{"compound": "NbSnS4", "space_group": "P-3m1", "method": "DFT-LDA", "density of electronic states g(E) within roughly 0.4 eV on either side of the Fermi level [states/eV per atom]": 0.311}
{"compound": "tetragonal TiNbN2", "space_group": "I4_1/amd", "system": "S replacing N, 12.5% S", "method": "optB86b-vdW", "density of electronic states g(E) within roughly 0.4 eV on either side of the Fermi level [states/eV per atom]": 0.450}
{"compound": "hexagonal Ni2HgPb", "space_group": "P-6m2", "method": "DFT (r2SCAN)", "density of electronic states g(E) within roughly 0.4 eV on either side of the Fermi level [states/eV per atom]": 0.551}
{"compound": "hexagonal SbVS4", "space_group": "P-6m2", "method": "vdW-DF-cx", "density of electronic states g(E) within roughly 0.4 eV on either side of the Fermi level [states/eV per atom]": 0.529, "degree of spin polarisation around EF [%]": -17.00, "largest single-site spin moment (m_max) [μB]": 0.711}
{"compound": "romarchite (SnO)", "system": "neutral H at an interstitial site, under -0.75% of biaxial strain in the (001) plane, 32-atom cell", "method": "PBE+D3(BJ)", "density of electronic states g(E) within roughly 0.4 eV on either side of the Fermi level [states/eV per atom]": 0.075}
{"compound": "trigonal PtCuAl3", "space_group": "P3m1", "system": "neutral Pt vacancy, 30-atom cell", "method": "DFT-LDA", "density of electronic states g(E) within roughly 0.4 eV on either side of the Fermi level [states/eV per atom]": 0.224}
{"compound": "tetragonal Ti2TaNbRu4", "space_group": "P4/mmm", "system": "Hf replacing Ti (site 1 of 2), 25% Hf", "method": "DFT (PBEsol)", "remark": "doubtful", "density of electronic states g(E) within roughly 0.4 eV on either side of the Fermi level [states/eV per atom]": 0.817}
{"compound": "γ-Ni", "method": "DFT (r2SCAN)", "density of electronic states g(E) within roughly 0.4 eV on either side of the Fermi level [states/eV per atom]": 1.179, "degree of spin polarisation around EF [%]": -77.20, "largest single-site spin moment (m_max) [μB]": 0.809, "observed": "ordered moment = 0.6 μB (for Ni, reduced to saturation at 0 K)"}
{"compound": "tetragonal TaRuN", "space_group": "P4/nmm", "system": "neutral Ru-on-Ta antisite, 24-atom cell", "method": "MS2", "density of electronic states g(E) within roughly 0.4 eV on either side of the Fermi level [states/eV per atom]": 0.656}
{"compound": "pyrite-type NiS2", "space_group": "Pa-3", "method": "PW91", "density of electronic states g(E) within roughly 0.4 eV on either side of the Fermi level [states/eV per atom]": 0.757}
{"compound": "ZrCl3", "space_group": "P63/mcm", "system": "Sn substituting for Zr, 1 in 6", "method": "PBE+D3(BJ)", "remark": "doubtful: the average over energy may be far from the value at the Fermi level itself, and can even change the other way", "density of electronic states g(E) within roughly 0.4 eV on either side of the Fermi level [states/eV per atom]": 0.101}
{"compound": "monoclinic W5Mo2C7", "space_group": "Cm", "method": "DFT (r2SCAN)", "density of electronic states g(E) within roughly 0.4 eV on either side of the Fermi level [states/eV per atom]": 0.160}
{"compound": "hexagonal Ti4CdAlC2", "space_group": "P-6m2", "system": "neutral Cd vacancy, 32-atom cell", "method": "DFT (PBE)", "density of electronic states g(E) within roughly 0.4 eV on either side of the Fermi level [states/eV per atom]": 0.547}
{"compound": "orthorhombic Sn2PbSi", "space_group": "Pmm2", "system": "In replacing Pb, 25% In", "method": "PBE+D3(BJ)", "density of electronic states g(E) within roughly 0.4 eV on either side of the Fermi level [states/eV per atom]": 0.199}
{"compound": "TaNbCo6", "space_group": "Amm2", "method": "DFT (r2SCAN)", "remark": "doubtful: the average over energy may be far from the value at the Fermi level itself, and can even change the other way", "density of electronic states g(E) within roughly 0.4 eV on either side of the Fermi level [states/eV per atom]": 0.938}
{"compound": "tetragonal Ta3W3N4", "space_group": "P4mm", "system": "O replacing N (site 4 of 4), 25% O", "method": "SCAN", "density of electronic states g(E) within roughly 0.4 eV on either side of the Fermi level [states/eV per atom]": 0.298}
{"compound": "delafossite PdCoO2", "space_group": "R-3m", "method": "DFT (PBE)", "density of electronic states g(E) within roughly 0.4 eV on either side of the Fermi level [states/eV per atom]": 0.341}
{"compound": "Cu3Au-type Pt3Cd", "method": "DFT (r2SCAN)", "density of electronic states g(E) within roughly 0.4 eV on either side of the Fermi level [states/eV per atom]": 0.780}
{"compound": "rhombohedral InGaNAs", "space_group": "R3m", "system": "Cd replacing In, 1 in 7", "method": "DFT (PBE)", "density of electronic states g(E) within roughly 0.4 eV on either side of the Fermi level [states/eV per atom]": 0.128}
{"compound": "Li2RuSb2", "space_group": "Cmcm", "system": "Sn substituting for Sb, 25% Sn", "method": "DFT-LDA", "density of electronic states g(E) within roughly 0.4 eV on either side of the Fermi level [states/eV per atom]": 0.564}
{"compound": "hexagonal NbMoS4", "space_group": "P-6m2", "system": "neutral S vacancy (next to 3 Nb), 24-atom cell", "method": "GFN1-xTB (tight binding)", "density of electronic states g(E) within roughly 0.4 eV on either side of the Fermi level [states/eV per atom]": 0.435}
{"compound": "rhombohedral NbMoAl10", "space_group": "R-3", "system": "neutral Al-on-Mo antisite, 48-atom cell", "method": "DFT (r2SCAN)", "density of electronic states g(E) within roughly 0.4 eV on either side of the Fermi level [states/eV per atom]": 0.250}
{"compound": "rhombohedral ZrTi4N5", "space_group": "R-3m", "system": "neutral B at an interstitial site, 40-atom cell", "method": "DFT (PBEsol)", "density of electronic states g(E) within roughly 0.4 eV on either side of the Fermi level [states/eV per atom]": 0.382}
{"compound": "monoclinic Zr2TiPdSi4", "space_group": "Pm", "system": "Ga replacing Si (site 2 of 4), 12.5% Ga", "method": "DFT (PBE)", "density of electronic states g(E) within roughly 0.4 eV on either side of the Fermi level [states/eV per atom]": 0.548}